First-principles data

## Ni3C (#182)
r2SCAN meta-GGA results
density of states within about 0.2 eV of the Fermi level: 0.616 states/eV per atom

## C49-TiSi2
r2SCAN meta-GGA results
lattice constant a: 3.529 Å
lattice constant b: 13.53 Å
lattice constant c: 3.565 Å
experiment: TiSi2 (Cmcm): a = 3.55, b = 13.49, c = 3.55 Å (film, X-ray diffraction, on the paper's own axes)

## La6In2CO (#225), Cl on the C site, 1/4 substitution
mBEEF results
remark: doubtful: it includes the strain energy of another functional's geometry
substitution energy: -1.66 eV

## ilmenite NiTiO3 (R-3), K substituting for Ti, 1 in 8
PBEsol+DMFT results
remark: not the ground state
largest lasting moment of a d shell in the paramagnet: 1.850 μB
largest instantaneous moment of a d shell: 1.894 μB

## Nb2CSb (#166), (11-20) face, d_slab = 6.5 Å
BLYP results
work function: 3.50 eV

## Ag6SnSb (#123), neutral Sb vacancy, 32-atom supercell
SCAN+rVV10 results
density of states within about 0.4 eV of the Fermi level: 0.286 states/eV per atom

## Ti2IrNiCu2Al2 (#115), Zn on the Cu site (site 1 of 2), 1/8 substitution
r2SCAN meta-GGA results
lattice constant a: 4.234 Å
lattice constant c: 6.019 Å
mean distance from the doped site to its 8 nearest neighbours: 2.600 Å
change in volume per atom: 0.478 %

## Ni5Cu7 (#156), Pd on the Cu site (site 1 of 7), 14.3% Pd doping
DFT-LDA results
density of states within about 0.4 eV of the Fermi level: 1.064 states/eV per atom
spin polarisation near the Fermi level: -36.36 %
largest spin moment on one atom: 0.643 μB

## Ta4AlGe (#97), (100) face, d_slab = 12.5 Å
r2SCAN meta-GGA results
mean distance to the nearest neighbour: 2.624 Å
distance between the film's outermost nuclei: 10.46 Å
shortest distance between two atoms: 2.556 Å

## Ta4Co5, slab cut parallel to the (100) plane, film thickness ~12 Å, {110}-oriented with respect to the parent cubic axes, Ni in place of the outermost Co
HSE06 hybrid DFT results
work function: 4.17 eV

## Cd2Al8Sb2AsP5Se2 (#6)
PET-OMAD-S (machine-learned potential) results
bulk modulus: 66 GPa

## Cu2Al (#141), (001) face, d_slab = 11.1 Å
r2SCAN meta-GGA results
surface energy: 1.58 J/m²

## CaPS3 (#148), atomically thin sheet, 3 monolayers
rVV10 results
hole mass (harmonic mean over directions): 2.189 m_e

## Rh2Pt7 (#162)
r2SCAN meta-GGA results
calculated band gap: 0.00 eV

## ordered Sn0.5Si2.5Ge2C (#1), neutral C vacancy (next to 3 Si and 1 Sn), 24 atoms per supercell, pure elements as reference
r2SCAN meta-GGA results
formation energy: -1.85 eV

## SrNi4Ga2 (#140)
r²SCAN+rVV10 results
volume: 14.7 Å³ per atom

## HfPdAs (#189), (10-10) face, d_slab = 17.2 Å
GGA-PBEsol results
density of states within about 0.2 eV of the Fermi level: 0.638 states/eV per atom

## ordered CdSn0.5Si0.5O3 (#146), neutral O vacancy (next to 1 Si), 40 atoms per supercell, pure elements as reference
optB88-vdW results
remark: doubtful: it includes the strain energy of another functional's geometry
formation energy: 4.08 eV

## Ni3Sn-type La3Al, (0001) face, d_slab = 13.4 Å
HSE06 hybrid DFT results
calculated band gap: 0.00 eV
experiment: bulk La3Al (P63/mmc): band gap 0 eV (a metal, no gap)

## Sn2GeSSe5 (#156)
rVV10 results
calculated gap between filled and empty levels: 0.000 eV

## CuInS2 (#62)
N12 results
remark: doubtful: it includes the strain energy of another functional's geometry
formation energy: -0.34 eV per atom
experiment: CuInS2 (I-42d): formation enthalpy -222 kJ/mol (give or take 0.034, from 902 to 1,110 K, by Knudsen-cell mass spectrometry)

## sphalerite ZnTe, Ta on the Zn site, 1/16 substitution
r²SCAN+rVV10 results
substitution energy: 3.65 eV

## ordered Ga0.8Al0.2As0.2Sb0.8 (#8)
TM results
mean electron effective mass: 0.04 electron masses

## Ag4GeSb3Te8 (#166), neutral Ge-on-Te antisite defect (next to 3 Ag and 3 Sb), 32-atom supercell
HISS results
density of states within about 0.4 eV of the Fermi level: 0.266 states/eV per atom